Computed values

- inverse spinel magnesium ferrite [Imma]: revTPSS aggregate shear modulus 70.1 GPa, polycrystalline Young's modulus E 185 GPa, polycrystalline Poisson's ratio ν 0.318 [lab value: MgFe2O4 (alloy, Fd-3m): shear modulus 80.1 GPa (ultrasonics at 300 MPa)]
- sodium bromate (NaBrO₃) [P2₁3]: vdW-DF-cx aggregate shear modulus 17.8 GPa, polycrystalline Young's modulus E 44.1 GPa, polycrystalline Poisson's ratio ν 0.237, c11 56.6 GPa, c12 13.7 GPa, c13 13.7 GPa [lab value: shear modulus 16.68 GPa (cubic, single crystal, 298 K, Hill average of single-crystal constants, adiabatic, ultrasonic pulse), Poisson's ratio 0.265 (cubic, single crystal, 298 K, Hill average of single-crystal constants, adiabatic, ultrasonic pulse), C11 55.8 GPa (at 298 K, by ultrasonic pulse superposition), C12 17 GPa (single crystal, 298 K, ultrasonic)]
- B1 lead(II) selenide: optB86b-vdW aggregate shear modulus 28.9 GPa, polycrystalline Young's modulus E 73.2 GPa, polycrystalline Poisson's ratio ν 0.265, c11 134 GPa, c12 10.9 GPa, c13 10.9 GPa [lab value: shear modulus 25.3 GPa (300 K, from measured sound speeds, ultrasonic pulse-echo), Young's modulus 66.9 GPa (clausthalite), Poisson's ratio 0.29 (300 K, ultrasonic pulse-echo), C11 117.8 GPa (cubic, single crystal, 298 K), C12 19.7 GPa (rock salt, 77.4 K)]
- rock-salt titanium mononitride: optB86b-vdW aggregate shear modulus 196 GPa, polycrystalline Young's modulus E 481 GPa, polycrystalline Poisson's ratio ν 0.225, c11 626 GPa, c12 125 GPa, c13 125 GPa [lab value: shear modulus 192 GPa (cubic), Young's modulus 343 GPa, Poisson's ratio 0.23 (298 K), C11 625 GPa (cubic), C12 165 GPa (cubic)]
- pyrite-type platinum diantimonide: optB86b-vdW aggregate shear modulus 58.1 GPa, polycrystalline Young's modulus E 148 GPa, polycrystalline Poisson's ratio ν 0.277, c11 220 GPa, c12 55.8 GPa, c13 55.8 GPa [lab value: C11 260 GPa (pyrite, single crystal, 298 K, ultrasonic pulse-echo), C12 68 GPa (pyrite, single crystal, 298 K, ultrasonic pulse-echo)]
- NiCr2O4 [Fd-3m]: PBE aggregate shear modulus 35.6 GPa, polycrystalline Young's modulus E 100 GPa, polycrystalline Poisson's ratio ν 0.407, c11 200 GPa, c12 168 GPa, c13 168 GPa [lab value: C11 252 GPa (spinel), C12 140 GPa (spinel)]
- diaspore (AlO(OH)) [Pnma]: revPBE aggregate shear modulus 103 GPa, polycrystalline Young's modulus E 243 GPa, polycrystalline Poisson's ratio ν 0.183, c11 273 GPa, c12 85.5 GPa, c13 51.9 GPa [lab value: shear modulus 117.2 GPa (by Brillouin spectroscopy, on a single crystal)]
- manganese metasilicate clinopyroxene: vdW-DF3-opt2 aggregate shear modulus 40.3 GPa, polycrystalline Young's modulus E 104 GPa, polycrystalline Poisson's ratio ν 0.294, c11 129 GPa, c12 55.1 GPa, c13 59.2 GPa
- Nb₂CAs MAX phase: r2SCAN0 aggregate shear modulus 154 GPa, polycrystalline Young's modulus E 380 GPa, polycrystalline Poisson's ratio ν 0.232, c11 400 GPa, c12 121 GPa, c13 165 GPa
- gadolinium hexaboride (GdB₆) [Pm3̄m]: vdW-DF-cx aggregate shear modulus 94.4 GPa, polycrystalline Young's modulus E 239 GPa, polycrystalline Poisson's ratio ν 0.266, c11 465 GPa, c12 22.3 GPa, c13 22.3 GPa [lab value: Young's modulus 209 GPa (polycrystal, 96.7% dense), C11 467 GPa (single crystal, 200 K, ultrasonic), C12 51 GPa (single crystal, 200 K, ultrasonic)]
- γ′-trinickel aluminide [Pm3̄m]: rVV10 aggregate shear modulus 86.1 GPa, polycrystalline Young's modulus E 223 GPa, polycrystalline Poisson's ratio ν 0.295, c11 244 GPa, c12 151 GPa, c13 151 GPa [lab value: shear modulus 77 GPa (γ', polycrystalline average), Young's modulus 203.1 GPa (cubic L12, ceramic, 300 K), Poisson's ratio 0.305 (cubic L12, ceramic, 300 K), C11 224.3 GPa (cubic, single crystal), C12 149 GPa]
- bertrandite Be₄Si₂O₇(OH)₂: vdW-DF-cx aggregate shear modulus 73.8 GPa, polycrystalline Young's modulus E 162 GPa, polycrystalline Poisson's ratio ν 0.0975, c11 199 GPa, c12 3.7 GPa, c13 19.7 GPa
- monticellite (calcium magnesium orthosilicate): PBEsol aggregate shear modulus 56.1 GPa, polycrystalline Young's modulus E 143 GPa, polycrystalline Poisson's ratio ν 0.276, c11 150 GPa, c12 76.7 GPa, c13 60.5 GPa [lab value: shear modulus 55.2 GPa (monticellite (olivine), single crystal, 298 K, isotropic average)]
- As1 Ce1 Rh1 [Pnma]: revPBE+D3 aggregate shear modulus 51.7 GPa, polycrystalline Young's modulus E 137 GPa, polycrystalline Poisson's ratio ν 0.327, c11 144 GPa, c12 80.9 GPa, c13 98.7 GPa
- Hg1 In2 Te4 [I4̄2m]: r2SCANh aggregate shear modulus 14.7 GPa, polycrystalline Young's modulus E 37.6 GPa, polycrystalline Poisson's ratio ν 0.274, c11 41.0 GPa, c12 26.3 GPa, c13 19.5 GPa [lab value: C11 43.1 GPa (defect stannite, single crystal, 77 K or room temperature, ultrasonic pulse superposition), C12 25.4 GPa (defect stannite, single crystal, 77 K or room temperature, ultrasonic pulse superposition), C13 21.8 GPa (defect stannite, single crystal, ultrasonic pulse superposition)]
- scheelite-type lead(II) tungstate [I4₁/a]: r2SCAN+D3 (remark: D3 may have made this false) aggregate shear modulus 27.3 GPa, polycrystalline Young's modulus E 73.4 GPa, polycrystalline Poisson's ratio ν 0.341, c11 118 GPa, c12 73.8 GPa, c13 54.4 GPa
- cubic perovskite potassium manganese trifluoride: B3LYP aggregate shear modulus 29.2 GPa, polycrystalline Young's modulus E 76.1 GPa, polycrystalline Poisson's ratio ν 0.303, c11 114 GPa, c12 40.0 GPa, c13 40.0 GPa [lab value: shear modulus 32.5 GPa (VRH average of elastic constants of Aleksandrov et al.), Poisson's ratio 0.294 (cubic perovskite, 298 K, Hill average of single-crystal elastic constants, ultrasonic pulse), C11 115.3 GPa (perovskite, 293 K, sound velocity), C12 40.5 GPa (perovskite, single crystal, 298 K, Brillouin light scattering)]
- hexagonal gallium(III) nitride: SCAN aggregate shear modulus 118 GPa, polycrystalline Young's modulus E 296 GPa, polycrystalline Poisson's ratio ν 0.257, c11 373 GPa, c12 142 GPa, c13 94.9 GPa [lab value: shear modulus 118 GPa, Young's modulus 295 GPa (nanoindentation), Poisson's ratio 0.18 (single crystal, 298 K), C11 390 GPa (298 K), C12 145 GPa (298 K), C13 106 GPa (wurtzite)]
- NaLiHSiB3O8 [P21/c]: B3LYP aggregate shear modulus 37.4 GPa, polycrystalline Young's modulus E 91.5 GPa, polycrystalline Poisson's ratio ν 0.224, c11 126 GPa, c12 24.2 GPa, c13 10.6 GPa
- hcp thallium metal: SCAN aggregate shear modulus 5.06 GPa, polycrystalline Young's modulus E 14.4 GPa, polycrystalline Poisson's ratio ν 0.428, c11 36.4 GPa, c12 31.6 GPa, c13 28.3 GPa [lab value: shear modulus 2.71 GPa, Young's modulus 8.27 GPa, Poisson's ratio 0.454 (hcp), C11 40.8 GPa (single crystal, 300 K, ultrasonic pulse-echo), C12 35.4 GPa (single crystal, 300 K), C13 29.9 GPa (α-Tl, hcp)]
- gadolinium gallium garnet (Gd₃Ga₅O₁₂): r2SCAN+rVV10 aggregate shear modulus 87.2 GPa, polycrystalline Young's modulus E 225 GPa, polycrystalline Poisson's ratio ν 0.290, c11 291 GPa, c12 122 GPa, c13 122 GPa [lab value: shear modulus 88.25 GPa (garnet, single crystal, 298 K, Hill average of single-crystal constants, adiabatic, ultrasonic pulse), Young's modulus 225 GPa (garnet, single crystal), Poisson's ratio 0.28 (garnet, single crystal), C11 285.7 GPa (ultrasonic velocities), C12 116 GPa (garnet)]
- sodium nitrite (NaNO₂) [Imm2]: r2SCAN aggregate shear modulus 12.8 GPa, polycrystalline Young's modulus E 33.8 GPa, polycrystalline Poisson's ratio ν 0.317, c11 37.7 GPa, c12 25.1 GPa, c13 11.2 GPa
- naquite (iron monosilicide): AM05 aggregate shear modulus 158 GPa, polycrystalline Young's modulus E 389 GPa, polycrystalline Poisson's ratio ν 0.235, c11 436 GPa, c12 149 GPa, c13 149 GPa [lab value: shear modulus 116.5 GPa (ultrasonic interferometry with synchrotron X-rays), Young's modulus 310 GPa, C11 346.3 GPa (single crystal, 6.5 K, ultrasonic pulse-echo), C12 112.9 GPa (single crystal, 292.8 K, ultrasonic pulse-echo)]
- chalcopyrite CuGaS2 [I-42d]: revPBE aggregate shear modulus 35.0 GPa, polycrystalline Young's modulus E 89.7 GPa, polycrystalline Poisson's ratio ν 0.283, c11 97.4 GPa, c12 53.5 GPa, c13 54.5 GPa
- zinc-blende GaAs [F-43m]: revPBE+D3 aggregate shear modulus 43.2 GPa, polycrystalline Young's modulus E 108 GPa, polycrystalline Poisson's ratio ν 0.245, c11 109 GPa, c12 51.0 GPa, c13 51.0 GPa [lab value: shear modulus 46.6 GPa, Young's modulus 119 GPa (single crystal), Poisson's ratio 0.24, C11 118.8 GPa (single crystal, 300 K), C12 53.8 GPa (zinc blende, 300 K)]
- goslarite (ZnSO₄·7H₂O): r2SCAN aggregate shear modulus 11.3 GPa, polycrystalline Young's modulus E 29.8 GPa, polycrystalline Poisson's ratio ν 0.319, c11 39.5 GPa, c12 22.6 GPa, c13 21.9 GPa
- YCrO4 [I41/amd]: LDA aggregate shear modulus 48.9 GPa, polycrystalline Young's modulus E 132 GPa, polycrystalline Poisson's ratio ν 0.353, c11 258 GPa, c12 65.0 GPa, c13 97.9 GPa
- skutterudite cobalt triphosphide: rev-vdW-DF2 aggregate shear modulus 119 GPa, polycrystalline Young's modulus E 283 GPa, polycrystalline Poisson's ratio ν 0.189, c11 324 GPa, c12 66.1 GPa, c13 66.1 GPa
- zinc-blende aluminium phosphide: optB86b-vdW aggregate shear modulus 47.0 GPa, polycrystalline Young's modulus E 119 GPa, polycrystalline Poisson's ratio ν 0.266, c11 127 GPa, c12 63.8 GPa, c13 63.8 GPa
- ZrW2O8 [P213]: BLYP aggregate shear modulus 31.0 GPa, polycrystalline Young's modulus E 82.9 GPa, polycrystalline Poisson's ratio ν 0.337, c11 134 GPa, c12 60.0 GPa, c13 60.0 GPa [lab value: C11 128.4 GPa (alpha, cubic, 300 K, resonant ultrasound), C12 75.5 GPa (0 K, resonant ultrasound)]
- bismuth copper oxyselenide (BiCuOSe) [P4/nmm]: vdW-DF-cx aggregate shear modulus 35.3 GPa, polycrystalline Young's modulus E 93.2 GPa, polycrystalline Poisson's ratio ν 0.321, c11 151 GPa, c12 70.9 GPa, c13 65.1 GPa [lab value: Young's modulus 76.5 GPa (298 K), Poisson's ratio 0.25]
- TlCl [Pm-3m]: SCAN aggregate shear modulus 11.0 GPa, polycrystalline Young's modulus E 29.3 GPa, polycrystalline Poisson's ratio ν 0.330, c11 46.2 GPa, c12 20.0 GPa, c13 20.0 GPa [lab value: shear modulus 9 GPa, Young's modulus 24 GPa, Poisson's ratio 0.33, C11 40.15 GPa (cubic, single crystal, 298 K), C12 15.5 GPa (cubic, single crystal, 298 K)]